Computed values

Q: What does vdW-DF3-opt2 give for Zr3WN6 (space group Cmc21) (remark: doubtful: it includes the strain energy of another functional's geometry)?
A: The formation energy per atom is -1.40 eV/atom.

Q: What does MS1 give for tetragonal LuRhIn$_{5}$ (space group P4/mmm) (remark: doubtful: it includes the strain energy of another functional's geometry)?
A: The formation energy per atom is -0.45 eV/atom.

Task: estimate the SevenNet-l3i5 (machine-learned potential) result for hexagonal KLaO$_{2}$ (space group P6$_{3}$/mmc).
Answer: formation energy per atom -2.67 eV/atom

Task: estimate the DFT (r2SCAN) result for MoWO6 (space group P4mm).
Answer: formation energy per atom -2.19 eV/atom

Task: estimate the DFT (LDA) result for rhombohedral IrCo$_{2}$PtAl$_{4}$ (space group R$\bar{3}$m).
Answer: formation energy per atom -0.80 eV/atom

Q: What does r2SCAN+rVV10 give for Au5In (space group P2/m) (remark: doubtful: it includes the strain energy of another functional's geometry)?
A: The formation energy per atom is -0.09 eV/atom.

Q: What does RPA@r2SCAN give for ZrN (space group P-62m)?
A: The formation energy per atom is -1.50 eV/atom.
In experiments on ZrN (Fm-3m), the formation enthalpy is -365.3 kJ/mol (298 K, NIST-JANAF thermochemical tables).

Q: What does DFT (r2SCAN) give for hexagonal MoCo$_{7}$ (space group P$\bar{6}$m2) (remark: doubtful)?
A: The formation energy per atom is 0.14 eV/atom.

Task: estimate the rev-vdW-DF2 result for monoclinic AgIrPt$_{4}$Al$_{8}$ (space group P2/m).
Answer: formation energy per atom -0.83 eV/atom

Q: What does DFT (LDA) give for triclinic C$_{12}$H$_{24}$As$_{2}$Te$_{2}$ (space group P$\bar{1}$) (remark: doubtful: it includes the strain energy of another functional's geometry)?
A: The formation energy per atom is -0.10 eV/atom.

Q: What does r2SCAN+rVV10 give for tetragonal TaCoNi$_{2}$ (space group P4/mmm)?
A: The formation energy per atom is -0.24 eV/atom.

Task: estimate the hybrid DFT (HSE06) result for monoclinic Pb$_{6}$Se$_{5}$ (space group C2/m) (remark: doubtful: it includes the strain energy of another functional's geometry).
Answer: formation energy per atom -0.45 eV/atom

Task: estimate the DFT (r2SCAN) result for orthorhombic ZrMoVN$_{3}$ (space group Imm2) (remark: doubtful: it includes the strain energy of another functional's geometry).
Answer: formation energy per atom -0.87 eV/atom

Q: What does DFT (LDA) give for TiAuAg (space group I4mm)?
A: The formation energy per atom is -0.28 eV/atom.

Task: estimate the DFT (PBEsol) result for CoNiAs (space group F-43m).
Answer: formation energy per atom -0.22 eV/atom

Q: What does DFT (LDA) give for hexagonal WCo$_{3}$ (space group P$\bar{6}$m2) (remark: doubtful: it includes the strain energy of another functional's geometry)?
A: The formation energy per atom is 0.22 eV/atom.

Q: What does MS1 give for cubic Nb$_{2}$MoAl (space group Pm$\bar{3}$m)?
A: The formation energy per atom is -0.15 eV/atom.

Task: estimate the PET-OMat-S (machine-learned potential) result for hexagonal ZrNiGa (space group P6$_{3}$/mmc).
Answer: formation energy per atom -0.58 eV/atom

Q: What does rSCAN give for hexagonal Pt$_{2}$Si$_{3}$ (space group P6$_{3}$/mmc)?
A: The formation energy per atom is -0.51 eV/atom.

Task: estimate the DFT (r2SCAN) result for rhombohedral GeSi$_{6}$C$_{6}$Sn (space group R3m).
Answer: formation energy per atom 0.10 eV/atom

Task: estimate the RPA@r2SCAN result for tetragonal GeMg$_{4}$O$_{5}$ (space group I4/mmm).
Answer: formation energy per atom -2.45 eV/atom

Task: estimate the AM05 result for tetragonal RuRh$_{2}$In$_{3}$ (space group P4/mmm) (remark: doubtful: it includes the strain energy of another functional's geometry).
Answer: formation energy per atom -0.27 eV/atom

Task: estimate the hybrid DFT (HSE06) result for NaSbSe2 (space group C2/c).
Answer: formation energy per atom -0.71 eV/atom

Q: What does DFT (PBEsol) give for rhombohedral In$_{4}$Ga$_{3}$P$_{3}$As$_{4}$ (space group R3m)?
A: The formation energy per atom is -0.23 eV/atom.